DFT results

We ran DD-r²SCANH on NaLiAu2Pb2Te4 [P2] (-2% uniaxial strain along [100]) and found that its calculated minimum vertical band gap is 2.123 eV.

In experiments on unstrained ZnS (zincblende, F-43m), the band gap is 3.85 eV (19 K, measured value quoted from literature). We ran DD-r²SCANH on ZnS [No. 156] ((10-10) plane strained biaxially by +1%) and found that its calculated minimum vertical band gap is 3.793 eV.

We ran HSE06 on KAu [No. 225] and found that its calculated minimum vertical band gap is 2.821 eV.

When Mg3ZnSe4 [R-3m] (at 10 GPa) is calculated with HSE06, the calculated minimum vertical band gap is 2.425 eV.